Calculated properties

compound	symmetry	observed	theory	volume [Å³/atom]
W4VTa5	P4/mmm	-	r2SCAN	16.7
PdTa2Se4S2	C2/m	-	r2SCAN+rVV10	21.6
Ag2Cu3Sr	P6/mmm	-	r2SCAN	18.1
Be2UBa2P4	C2/m	-	r2SCAN	22.7
NaLiPu2Br8	P2/m	-	r2SCAN+U	33.0
SnPd2S3	P-3m1	-	r2SCAN	19.4
Al3CuZr2	Cm	-	r2SCAN	17.4
SnFe2Mn4Si	P-4m2	-	r2SCAN	13.9
CaYMg6	Amm2	-	r2SCAN	25.9
PuGaO3	Pnma	-	r2SCAN+U	11.5
CrMgP2O7	P2_1/c	-	r2SCAN+U	11.5
Pt2Rh3V3	Immm	-	r2SCAN	13.9
SnY4TeSe2	P2/m	-	r2SCAN+rVV10	26.6
CrKS3	Immm	-	r2SCAN+rVV10	24.6
Au6YCa5	Immm	-	r2SCAN	23.4
PbRbI2F	P4/mmm	-	r2SCAN+rVV10	38.2
NiMgRb2H6	P-3m1	-	r2SCAN	15.2
RuTl2Br6	C2/m	-	r2SCAN+rVV10	29.1
NiAgF4	Cmmm	-	r2SCAN+U	12.8
Na2UBr6	P-31m	Na2UBr6 (P-3m1): volume 33.07 Å³/atom (diffraction)	r2SCAN+rVV10	32.0
RbNaIn2I6	R3	-	r2SCAN+rVV10	42.0
CrSc3C3	Cmcm	-	r2SCAN	13.4
Al8Cr4Gd	I4/mmm	-	r2SCAN	16.3
Cu2Pt9Ti	P4/mmm	-	r2SCAN	14.6
Rb2UNpSe6	Fm-3m	-	r2SCAN+rVV10	31.9
AmFrCl3	I4/mcm	-	r2SCAN+rVV10	34.7
Pu7SbBr12	R-3	-	r2SCAN+U	38.5
KYCu2O4	P4/mmm	-	r2SCAN	13.0
SnIn8	I4/mmm	-	r2SCAN	26.4
ZnRh2B	Cmcm	-	r2SCAN	11.8
Zn4MgBa5	P4/mmm	-	r2SCAN	35.4
IrCa3Ba	P6_3/mmc	-	r2SCAN	38.3